Simulation summary

tetragonal In₂PAs (#115) was studied in PBEsol, where its volume equals 26.8 Å³ per atom. orthorhombic CuTe₅ (#65) was studied in LDA, where its volume equals 27.7 Å³ per atom. CS2 (Cmce) (at 2 GPa) was studied in r²SCAN+rVV10, where its mean electron effective mass equals 1.03 electron masses. tetragonal CoPt₂Cu₅ (#139) (constrained to the CoPt₂Ni₅ lattice) was studied in r2SCAN (remark: doubtful), where its spin polarisation near the Fermi level equals -12.56 %. Within HISS, manganese aluminum boride MAB phase ((100)-plane biaxial strain: +2.4%, cell clamped out of plane) is found to have a computed band gap of 0.00 eV. When unstrained Mn2AlB2 (Cmmm) is measured, the band gap is 0 eV (metallic, no gap). tetragonal Pd₅SnTe₂ (#139) was studied in r²SCAN+D3(BJ), where its density of states within about 0.2 eV of the Fermi level equals 0.359 states/eV per atom. Within HSE06, Cs2SnCl2At2 (I4/mmm) (at 1 GPa) is found to have a lattice constant a of 5.576 Å, a lattice constant c of 19.01 Å, a density of 4.919 g/cm³, a mean distance to the nearest neighbour of 3.171 Å, a shortest distance from Cs to its first shell of neighbours of 3.694 Å and a longest distance from Cs to its first shell of neighbours of 4.023 Å. Within r2SCAN, monoclinic Au₅Ni₄ (#12) (moments aligned ferromagnetically) (remark: doubtful) is found to have a spin polarisation near the Fermi level of -60.05 %. tetragonal Zr₃MoC₄ (#139) was studied in r2SCAN, where its density equals 7.071 g/cm³, its mean distance to the nearest neighbour equals 2.300 Å, its lattice constant a equals 4.609 Å, its lattice constant c equals 9.234 Å and its mean distance from the Zr site to its 6 nearest neighbours equals 2.308 Å. monoclinic Ta₂NbSbO₁₀ (#6) (+1.5% (010) biaxial strain) was studied in rev-vdW-DF2 (remark: doubtful), where its hole mass (harmonic mean over directions) equals 4.847 m_e. Within rSCAN, tetragonal Ca₂HfTiO₆ (#124) (remark: doubtful: it includes the strain energy of another functional's geometry) is found to have an energy relative to the I4/m order of 10.25 meV/atom. tetragonal Cd₂Sn₂STe₃ (#99) was studied in LDA, where its reflectance at 589 nm equals 50.68 %, its refractive index at 193 nm equals 1.081 and its extinction coefficient at 193 nm equals 1.793. WPtNi6 (P4/mmm) was studied in PBEsol, where its formation energy equals -0.10 eV per atom. monoclinic Cd₄HgSTe₄ (#8) was studied in PET-OMAD-S (machine-learned potential), where its volume equals 32.2 Å³ per atom. Within HSE06+D3(BJ), orthorhombic sodium hydrogen selenide (#40) is found to have a mean electron effective mass of 0.32 electron masses. In3B2As2Sb3 (Cm) was studied in PET-OMAD-S (machine-learned potential), where its bulk modulus equals 61 GPa. rhombohedral CaS₂C₂O₆F₆ (#148) (+1.2% (0001) biaxial strain) was studied in r²SCAN+D3(BJ) (remark: doubtful: the pseudopotential, basis or grid may have caused an error), where its energy relative to the unstrained cell equals -0.472 meV/atom and its mean in-plane stress, positive in tension equals 0.115 GPa. Within r²SCAN+rVV10, monoclinic V₂ReS₆ (#8) (uniaxial [010] strain of +1.5%, laterally clamped) is found to have a density of states within about 0.2 eV of the Fermi level of 0.410 states/eV per atom, an energy relative to the unstrained cell of 2.518 meV/atom and a uniaxial stress, positive in tension of 3.128 GPa. scheelite-type lead tungstate (uniaxially strained by +1% along [001]) was studied in HSEsol, where its computed smallest direct gap equals 4.574 eV. As measured, unstrained PbWO4 (I41/a) has an optical gap of 4.3 eV (exciton peak from polarized reflectivity). Within PBEsol, trigonal Mn₂Rh₃Ge (#164) is found to have an orbital moment of the most magnetic element of 0.023 μB, a Poisson's ratio (Hill average) of 0.307, a longitudinal speed of sound in a polycrystal of 5.854 km/s, a transverse speed of sound in a polycrystal of 3.087 km/s and an elastic Debye temperature of 432.0 K. Within SG4, trigonal PdAg₃Au₃In₅ (#156) is found to have a volume of 21.1 Å³ per atom. Within r2SCAN, cubic Co₃NiAl₄ (#229) (constrained to the Co₃PtAl₄ lattice) is found to have a net magnetic moment of 0.25 μB per atom. Within PET-OMat-S (machine-learned potential), monoclinic Fe₃Ni₇ (#12) is found to have a lowest optical phonon at the zone centre (negative if imaginary) of 121.2 cm⁻¹. Within r2SCAN, orthorhombic USSe (#62) (uniaxially strained by +0.5% along [100]) is found to have a net magnetic moment of 0.67 μB per atom. When unstrained USSe (Pnma) is measured, the saturation moment per atom is 0.3633 μB (2 K, SQUID magnetometry).